* tetragonal Pt2Si, (001) biaxial strain, ε = -3%: PBEsol phonon-limited resistivity at 300 K 3.9 μΩ cm; vs expt.: Pt2Si (I4/mmm): resistivity = 35.2 μΩ cm (film, 295 K, four-point probe)
* Ni3Si in Pm-3m, +1.6% uniaxial strain along [111]: PBEsol (remark: doubtful) phonon-limited resistivity at 300 K 38.2 μΩ cm; vs expt.: unstrained Ni3Si (Pm-3m): resistivity = 90 μΩ cm (295 K, upper end of the range 80–90 quoted in a review's table)
* cubic ReO3 in Pm-3m, +2.4% biaxial strain in the (001) plane: PBEsol (remark: doubtful) phonon-limited resistivity at 300 K 6.6 μΩ cm; vs expt.: unstrained ReO3 (Pm-3m): resistivity = 10 μΩ cm (300 K)
* LaCu2Si2 in I4/mmm: PBEsol phonon-limited resistivity at 300 K 12.2 μΩ cm